Simulation summary

Calculations on Rb<sub>2</sub>SeCl<sub>6</sub> (Fm-3m, #225) with vdW-DF-C09 yield a V/N of 26.7 Å³ per atom. Experimentally, Rb2SeCl6 (Fm-3m) has a volume of 27.59 Å³/atom (diffraction).
With HSE06, we obtain for Rb<sub>2</sub>TiBrCl<sub>5</sub> (I4mm, #107) (+2.25% uniaxial strain along [110]) a V/N of 30.1 Å³ per atom.
Calculations on Ta3WTi2C6 (P-3m1) with PBEsol yield a V/N of 10.5 Å³ per atom.
With PET-OMAD-S (machine-learned potential), we obtain for In<sub>5</sub>BP<sub>4</sub>Sb<sub>2</sub> (Pm, #6) a V/N of 25.3 Å³ per atom.
Calculations on In<sub>3</sub>AlP<sub>2</sub>As<sub>2</sub> (Cmm2, #35) with PET-OMat-S (machine-learned potential) yield a V/N of 26.4 Å³ per atom.
Calculations on YTeF (P4/nmm, #129) with PBEsol yield a V/N of 19.9 Å³ per atom.
With r²SCAN, we obtain for powellite (calcium molybdate) a V/N of 13.0 Å³ per atom. In experiments on CaMoO4 (I41/a), the volume is 12.99 Å³/atom (298 K, diffraction).
Calculations on Cs<sub>2</sub>CoF<sub>5</sub> (P4/mmm, #123) with PET-OMat-S (machine-learned potential) yield a V/N of 21.8 Å³ per atom.